DFT results

Task: estimate the r2SCAN meta-GGA result for zirconium ruthenium arsenide (Zr6RuAs2) in P-62m.
Answer: volume 19.9 A^3/atom

Q: What does r2SCAN meta-GGA give for calcium nitride fluoride in I41/amd?
A: The E_form is -2.27 eV per atom.

Task: estimate the r2SCAN meta-GGA result for NaYPb in P63/mmc.
Answer: E_form -0.53 eV per atom

Task: estimate the r2SCAN+rVV10 result for orthorhombic ZnSnN2 in Pna21.
Answer: E_form -0.15 eV per atom

Q: What does r2SCAN meta-GGA give for BaCu2GeSe4 in P2/c?
A: The volume is 26.8 A^3/atom.

Task: estimate the DFT (PBE) result for rubidium tetrafluoroaluminate in P6222.
Answer: total magnetic moment per atom 0.00 μ_B/atom

Q: What does r2SCAN meta-GGA give for elpasolite Rb2KCrF6?
A: The volume is 17.1 A^3/atom.
In experiments on Rb2KCrF6 (Fm-3m), the volume is 17.14 Å³/atom (diffraction).

Q: What does r2SCAN meta-GGA give for TaOs3SiB in P-62m?
A: The crystal density is 17.17 g/cc, the decomposition energy (negative if stable) is 45 meV atom⁻¹, the atomization energy per atom is 7.65 eV per atom and the electronic density of states at the Fermi level N(EF) is 0.26 per eV per atom.

Task: estimate the DFT (PBE) result for intermetallic Pr2Zn3 in Immm.
Answer: volume 23.5 A^3/atom

Task: estimate the r2SCAN meta-GGA result for Zr5FeSn2 in I4/mcm.
Answer: largest atomic magnetic moment 2.60 μB, magnetisation μ0M 0.08 T, abs(P(EF)) 29 % and magnetic energy difference ΔE = E_other − EFM (lowest-energy other order) 17 meV per magnetic atom

Task: estimate the r2SCAN+rVV10 result for ordered Rb0.5Na0.5CuO2 in Pmmn.
Answer: crystal density 4.05 g/cc, decomposition energy (negative if stable) 36 meV atom⁻¹ and atomization energy per atom 3.84 eV per atom

Q: What does r2SCAN meta-GGA give for Ag5Gd2In3O10 in R-3m?
A: The crystal density is 7.15 g/cc, the decomposition energy (negative if stable) is 36 meV atom⁻¹ and the atomization energy per atom is 4.56 eV per atom.